{"formula": "Ag1 Ca1 Fe1 La1 O6", "sg": "P1, No. 1", "xc": "DFT-HSE06", "sizes of the largest moments within atomic spheres (Fe) [μB]": 3.29}
{"formula": "SrHgNiF6", "sg": "P-31c", "xc": "DFT-HSE06", "sizes of the largest moments within atomic spheres (Ni) [μB]": 1.76}
{"formula": "Fe3O2(BO3) ludwigite", "sg": "Pnma, No. 62", "xc": "DFT-HSE06", "sizes of the largest moments within atomic spheres (Fe) [μB]": 4.01, "sizes of the largest moments within atomic spheres (O) [μB]": 0.10, "experimental value": "ordered moment 4 μB (low-temperature charge-ordered ludwigite, doubled c, for Fe, 10 K, neutron powder diffraction)"}
{"formula": "Ca1 Fe3 H1 O9 Si2", "sg": "P2_1/c, No. 14", "xc": "DFT-HSE06", "sizes of the largest moments within atomic spheres (Fe) [μB]": 3.98, "sizes of the largest moments within atomic spheres (O) [μB]": 0.10}